Simulation summary

crystal; symmetry; system; method; remark; calculated band gap [eV]; observed
Zn8S2Se3Te3; Pm; -1.5% biaxial strain in the (001) plane; PBE0@PBE; -; 1.98; -
2H-tungsten diselenide; No. 194; -; GW (G₀W₀@LDA); doubtful; 1.19; band gap 1.2 eV (2H)
bct tin; No. 139; started as I4/mmm; LDA; -; 0.00; Sn (α (gray tin)): band gap 0.0 eV
europium titanate (EuTiO3); No. 221; -; WC; -; 0.00; -
NaYAsBr; No. 160; at 4 GPa; r²SCAN; -; 2.21; -
paraelectric lithium tantalate; -; -; HSE03; -; 4.53; LiTaO3 (R3c): band gap 4.8 eV (powder, UV-vis diffuse reflectance)
Sr2TiMoO6; Fm-3m; on the lattice of Sr2MnMoO6; HSE; -; 0.00; -
ZrSn2S6; No. 164; -; rev-vdW-DF2; -; 0.89; -